Calculations on tetragonal Pb4S5Sn (I4/mmm) (at the lattice parameters of Pb4SnSe5) with DFT-PBEsol yield a calculated band gap of 0.22 eV. Experiment gives unstrained Pb0.8Sn0.2S (alloy, Pnma) a band gap of 1.22 eV (295 K, diffuse reflectance).
Calculations on Cd3Se2Te (P-3m1) with HSEsol yield a calculated band gap of 0.00 eV.
Calculations on rhombohedral GaSeTeTl (R3m) with DFT-PBEsol yield a calculated band gap of 0.00 eV.
With PET-OMAD-S (machine-learned potential), we obtain for Mg2ZnPAs (P3m1) a lowest optical phonon frequency at Γ (imaginary shown as negative) of 112.0 cm-1.
With vdW-DF-cx, we obtain for orthorhombic Co6Mn (Cmcm) (remark: doubtful) a net magnetization of 0.84 μB per atom.
With SevenNet-l3i5 (machine-learned potential), we obtain for cubic ordered CdTe0.75Se0.25 (P-43m) (ε_biax = +0.5% in the (111) plane) a volume per atom of 35.0 Å³/atom.
Calculations on orthorhombic titanium monosilicide (Cmmm) (ε_biax = +0.75% in the (001) plane) with DFT-PBE yield a near-Fermi-level density of states (DOS, window half-width ≈ 0.2 eV) of 0.570 states/eV per atom, a strain energy per atom of 1.026 meV/atom and a direction-averaged in-plane stress σip (positive for tension) of 1.461 GPa.
Calculations on hcp elemental ruthenium (ε_biax = -0.75% in the (10-10) plane) with GFN1-xTB (tight binding) yield a strain energy per atom of 2.448 meV/atom and a direction-averaged in-plane stress σip (positive for tension) of -3.909 GPa.
With rev-vdW-DF2, we obtain for rock-salt SnSe (Fm-3m) a volume per atom of 28.4 Å³/atom. Experimentally, SnSe (Fm-3m) has a volume of 27.27 Å³/atom (diffraction).
With DFT-PBEsol, we obtain for rock-salt InN (Fm-3m) a volume per atom of 12.5 Å³/atom. Measurements on InN (P63mc) find a volume of 15.39 Å³/atom (diffraction).
With DFT-PBEsol, we obtain for monoclinic CoGe3Ni3Si (Pm) (+4.5% shear, axes [100] and [010]) a near-Fermi-level density of states (DOS, window half-width ≈ 0.2 eV) of 0.302 states/eV per atom, a strain energy per atom of 10.49 meV/atom and a shear stress of 5.887 GPa.
With DFT-r2SCAN, we obtain for orthorhombic Al2As2GaSb (Immm) (at 2 GPa) a near-Fermi-level density of states (DOS, window half-width ≈ 0.2 eV) of 0.348 states/eV per atom.
Calculations on titanium(IV) oxide (anatase) with PBE+U (remark: doubtful: it includes the strain energy of another functional's geometry) yield a ΔE relative to Pnma of -39.23 meV/atom.
With optB88-vdW, we obtain for trigonal Al3As4Ga3P2 (P3m1) (+1.12% shear, axes [1-100] and [0001]) a calculated Eg^dir of 1.093 eV.
Calculations on rhombohedral BiSb3Se3Te3 (R3m) with PBE+D3(BJ) yield a formation energy per atom of -0.22 eV per atom.
With SCAN, we obtain for GeSiO4 (P321) (at 3 GPa) a hole effective mass mh* harmonically averaged over directions of 2.036 m_0.
With PET-OMat-S (machine-learned potential), we obtain for hexagonal ordered Ta0.2Nb0.8C (P-6m2) a bulk modulus B0 of 269 GPa.
With AM05, we obtain for tetragonal ordered Hf0.75Zr0.25O2 (P-4m2) (ε_biax = +0.8% in the (100) plane) a CBM effective mass of 0.96 m_0.
Calculations on orthorhombic BaO6PbZr2 (Pmm2) (-0.5% uniaxial deformation along [010]) with SevenNet-0 (machine-learned potential) yield a volume per atom of 15.3 Å³/atom.
With PBE+D3, we obtain for Cd2SeTe (P3m1) (+3% biaxial strain in the (0001) plane) a volume per atom of 32.7 Å³/atom.
With DFT-r2SCAN, we obtain for rock-salt LiCl (Fm-3m) (+1% uniaxial strain along [111]) (remark: doubtful) a volume per atom of 16.9 Å³/atom. As measured, unstrained LiCl (Fm-3m) has a volume of 17.00 Å³/atom (diffraction).
Calculations on monoclinic ordered Hf0.25Zr0.75N (C2/m) (+2.4% uniaxial deformation along [010]) with LAK yield a near-Fermi-level density of states (DOS, window half-width ≈ 0.2 eV) of 0.309 states/eV per atom.
Calculations on orthorhombic BiCuSe2 (Pmmn) (ε_biax = +2.4% in the (010) plane) with PBE+D3(BJ) yield a volume per atom of 23.5 Å³/atom.
With DFT-PBEsol, we obtain for L12 Fe3Ga (Pm-3m) (magnetic ordering: ferromagnetic) a net magnetization of 1.72 μB per atom.